Computed values

Crystal; Symmetry; System; experiment; Method; Remark; Result
amorphous indium gallium oxide with an atomic In:Ga ratio of 2:1; -; O atom (bonded to 3 In and 1 Ga at 1.94 to 2.34 Å), no defects, quench #1; -; r²SCAN with semicore states; "such values missed their lab check; a learned potential made the glass"; ¹⁷O quadrupolar coupling constant C_Q 2.53 MHz
gas-phase reaction CoCp(CO) + Si(CH3)(OSiH3)3 → Co(Si(OSiH3)3)(CH3)Cp(CO); -; "second reactant: a molecular model of a methyl; surface modeled: a low-k organosilicate"; -; transition-state theory with Eckart tunneling on ωB97M-V//ωB97X-D3(BJ); "not checked against measurements; another of the model's groups binds in the highest saddle, which may lie too low; needs a change of spin, so may be far slower; a path in another spin may be far faster"; "log₁₀ k_∞ at 100 °C (singlet PES, k_∞ in cm³ molec⁻¹ s⁻¹) -26.9; log₁₀ k_∞ at 200 °C (singlet PES, k_∞ in cm³ molec⁻¹ s⁻¹) -25.0; log₁₀ k_∞ at 300 °C (singlet PES, k_∞ in cm³ molec⁻¹ s⁻¹) -23.7; log₁₀ k_∞ at 400 °C (singlet PES, k_∞ in cm³ molec⁻¹ s⁻¹) -22.8"
gas-phase reaction SiBr3N(CH3)2 → CH3NCH2 + SiHBr3; -; -; -; CCSD(T)//PBE0-D3(BJ); the same calculation in ωB97M-V missed its lab check on main-group barriers; single-step activation enthalpy at 298 K 311.7 kJ mol⁻¹
iridium fluoride (IrF3); R-3c; -; volume = 12.13 Å³/atom (diffraction); rev-vdW-DF2; -; volume per atom 12.2 Å3/atom
amorphous SiO2 with one OH group to six Si (modelled as Si36O75H6); -; reaction Si-O + NH3 → Si-NH2 + H-O of one molecule with one Si-O bond, at one 1.62 Å bond picked for a low product, with the attacked Si bonded to 4 O, and the leaving O to 2 Si at an angle of 152° to the bond; -; transition-state theory on r²SCAN+rVV10; "not checked against measurements; the glass is a bond-switching model; rough, as the saddle's unstable mode wasn't resolved; no tunnelling or back reaction"; "log10 of the pre-exponential factor in s⁻¹ at 25 °C, including the zero-point contribution 11.5; lg k at 400 °C (rate constant k in s⁻¹, reactant molecule already beside the bond) 0.1; decadic logarithm of the rate in s⁻¹, normalised per bond, with the dissolved molecules in equilibrium with 1 bar of gas at 400 °C -1.4; log10 of the pre-exponential factor in s⁻¹ at 400 °C, including the zero-point contribution 11.4; lg k at 900 °C (rate constant k in s⁻¹, reactant molecule already beside the bond) 4.8; decadic logarithm of the rate in s⁻¹, normalised per bond, with the dissolved molecules in equilibrium with 1 bar of gas at 900 °C 1.2"
the gas-phase dissociative electron attachment e⁻ + BeI2 → BeI + I⁻; -; -; -; B2GP-PLYP-D3(BJ)//ωB97X-D3(BJ); not checked against measurements; reaction threshold energy from thermochemistry at 0 K 1.00 eV
SiH3(NMe2) adsorbed on bare rutile SnO2(110); -; adsorbed without dissociation, 0.78/nm²; -; RPBE-D3//r²SCAN+rVV10; "not checked against measurements; depends on the slab's thickness; at best metastable, as a reacted form is lower in r2SCAN+rVV10"; adsorption energy, defined as E(adsorbate/surface) − E(surface) − E(free adsorbate) -1.36 eV
intermetallic Al3Sc; Pm-3m; Al-Sc divacancy; -; RPBE; not checked against measurements; binding energy (isolated defects minus complex) for Al vacancy and Sc vacancy -0.02 eV
diamond cubic Si; Fd-3m; C on Si's site next to Sb on Si's site, charge -1, atom: Si with 3 Si at 2.32 to 2.34 Å and 1 Sb at 2.56 Å, 2.6 Å from the defect; -; HSE06 ΔSCF on r²SCAN geometries; "such values missed their lab check; one k-point can split like atoms by about 0.3 eV; the frozen core may make Si's shifts 10 to 20% too large"; Si 2p core-level shift (CLS) referenced to the ideal bulk crystal -0.31 eV
baddeleyite-type HfO2; -; W in an interstitial position, charge -1, spin 1/2, about C1 symmetry, nucleus: O with 3 Hf at 2.10 to 2.17 Å and 1 W at 2.17 Å, 2.17 Å from the atom with the most spin; -; PBEsol on HSE06 geometries; -; "Fermi contact hyperfine coupling a_iso of ¹⁷O -2.08 MHz; ¹⁷O anisotropic HFCC A_aniso (A∥ = A_iso + 2A_aniso) -2.64 MHz; ¹⁷O quadrupole coupling constant -2.25 MHz; Voronoi spin population of the atom 0.021 electrons"
vacancy-compensated Mg-doped HfO2 (monoclinic, P21/c) with 3.12% Mg on cation sites and 1.56% vacancies on O sites; -; polar-phase (001) in-plane lattice, ε_∥ = -3%, this phase in its lowest-energy epitaxial orientation, single quasirandom Hf31MgO63 supercell; -; r²SCAN+rVV10; not checked against measurements; "min(a_pc, b_pc, c_pc) 4.865 Å; second-longest pseudocubic lattice parameter 5.066 Å; maximum pseudocubic lattice parameter 5.378 Å"
zircon-type HfSiO4; -; vacant Si site, spin magnetic moments of 1 and 2 μB in charge states -1 and -2, respectively, metastable in charge state -2; -; DD-r²SCAN; "one charge is never the lowest (negative U); such values missed their lab check"; "PL FWHM (0 K, electron capture, initial charge -1) 0.49 eV; FWHM at 0 K of the luminescence from hole capture by a centre of charge -2 0.53 eV"
phosphorus replacing nickel at a Σ5 (310)[001] symmetrical tilt boundary in CsCl-structured NiAl; -; 1.29 solute atoms/nm²; -; PBEsol; not checked against measurements; most-stable-site segregation energy, bulk NiAl same-site reference, negative when bound -1.93 eV
amorphous Si3N4 surface with 4.3 NH2 nm⁻² and 4.3 NH nm⁻²; -; reaction N-H* + MoOF4 → N-MoF4(OH)*, 1.16 nm² supercell; -; optB88-vdW//r²SCAN+rVV10; "not checked against measurements; its edge-sharing tetrahedra may be unusually reactive; one patch of a glass that a learned potential made; the slab has a lower form"; E(adsorbed products) − E(separated reactants) -0.38 eV
zinc blende GaN with Sc on 50% of the cation sites; -; stress-free, one quasi-random Ga24Sc24N48 cell; -; r²SCAN+rVV10; not checked against measurements; ΔE relative to wurtzite 30.0 meV per formula unit
the reaction SiH4* + I* → SiH3* + HI* on Si-terminated ZrSi2(021) (axes c < a < b); -; -; -; r²SCAN+rVV10//rev-vdW-DF2; not checked against measurements; ΔE_rxn (species adsorbed separately) 0.65 eV
solid Y2(C4H14NSi2)6 (C4H14NSi2 has SMILES C[SiH](C)[N-][SiH](C)C); -; molecular crystal in the P-1 structure, primitive cell of 2 formula units; -; r²SCAN+rVV10//rev-vdW-DF2; "the same calculation in rev-vdW-DF2 missed its lab check on differences between like compounds; melting and decomposition are ignored"; "log₁₀(P_sat/Pa) at 25 °C -6.4; log₁₀(P_sat/Pa) at 100 °C -0.6; log₁₀(P_sat/Pa) at 150 °C 2.1; log₁₀(P_sat/Pa) at 200 °C 4.3; T_sub at a vapor pressure of 1 Torr 423 K"
tetragonal (P42/nmc) ZrO2 doped with Ge on 6.25% of the cation sites, plus uncompensated vacancies on 1.56% of the O sites; -; zero external stress, random alloy modelled by one Zr30Ge2O63 SQS; -; HSE06; the same calculation in r2SCAN+rVV10 missed its lab check; "one third of the trace of the static dielectric tensor at fixed strain 40.1; smallest principal value of ε_r^S (static) 20.0; intermediate principal static dielectric constant (strain-clamped) 44.8; ε_max^S (static, largest principal value) 55.4"
(100) slab in vacuum with 8 cation layers cleaved from bulk rock-salt MgO (space group Fm-3m); -; 2×2 cell, with 2 × (O replaced by 2 F) on each face per 35 Å² cell; -; r²SCAN+rVV10; not checked against measurements; "vertical distance from cation layer 1 to cation layer 2, counted from the surface and averaged over the upper and lower faces 2.604 Å; vertical distance from cation layer 2 to cation layer 3, counted from the surface and averaged over the upper and lower faces 2.103 Å; vertical distance from cation layer 3 to cation layer 4, counted from the surface and averaged over the upper and lower faces 2.095 Å; vertical distance from cation layer 4 to cation layer 5, counted from the surface and averaged over the upper and lower faces 2.096 Å"
V_ZnH_2 near the interface of amorphous HfO2 on amorphous InGaZn4O7; -; a-InGaZn4O7 side of interface 1, d = 2.2 Å; -; HISS; "one site in one model; shallow levels aren't counted; the passivant doesn't stay bonded at the defect; the defect moves or rebonds away from this site; includes a wider rearrangement of the stack"; "stable charge state q at E_F = E_V (amorphous InGaZn4O7) 4 e; stable charge state with the Fermi level at the conduction band minimum of a-InGaZn4O7 0.00 e"
the aqueous cleavage of the In-P bond of InCl2(H2O)-PH2 (a cluster model of InP) by H3PO4; -; 3 further explicit waters, etchant at 1 mol/L, a path on which the metal first binds the new group; -; ωB97M-V/C-PCM//B3LYP-D4; "this method missed its lab check; includes the metal's uptake of water; the metal may hold too few waters"; free energy of the product complex with respect to the isolated reactants at 25 °C -25.4 kJ mol⁻¹
amorphous indium gallium oxide with an atomic In:Ga ratio of 1:2; -; "In atom (neighbours O at 2.08, 2.14, 2.17, 2.17 and 2.23 Å; nearest metal Ga at 3.14 Å; 4.77 Å from the defect) at an O vacancy holding one H (charge 0; as H on metal; the missing O was bonded to 2 Ga; nearest metals Ga at 1.6 Å, Ga at 1.9 Å, Ga at 2.6 Å, In at 3.2 Å and Ga at 3.5 Å)"; -; r2SCAN; "a learned potential made the glass; it may ionize in a larger cell; this form is never the stable one in HSE06"; "s-projected atomic spin population (PAW sphere) 0.003 electrons; n_p↑ − n_p↓ within the atomic PAW sphere 0.001 electrons; d-orbital spin population in the atom's PAW sphere 0.000 electrons"
hydroxylated α-cristobalite SiO2(101) (single silanols, 4.9 OH/nm²); -; "band of the bend of OH bonded to Si (mixed with the skeletal bend at CH bonded to two C and Hf; Si-O stretch of OH bonded to Si; the lower in wavenumber of 2 such; one mode per cell) at the reacting site after the step O-H* + Hf(MeCp)2Me(OMe) → O-Hf(MeCp)2(OMe)* + CH4, cell area 1.6 nm²"; -; r²SCAN+rVV10; the product may have lower forms; contribution of the assigned motion to the band 33 %
hydroxylated tetragonal SrTiO3(001), SrO-ended, with 3.3 OH that bridge two Sr and 3.3 lattice OH per nm²; -; "surface O atom (bonded to Ti and 4 Sr; 1.6 Å below the surface's top heavy atom; one of 4 alike)"; -; r²SCAN on r²SCAN+rVV10 geometries; "the real surface's full reconstruction is left out; the surface is metastable, as it has a lower form"; "ground-state q_Bader(O) -1.30 e; QTAIM charge of O in the presence of the core hole, including the hole's charge -0.81 e"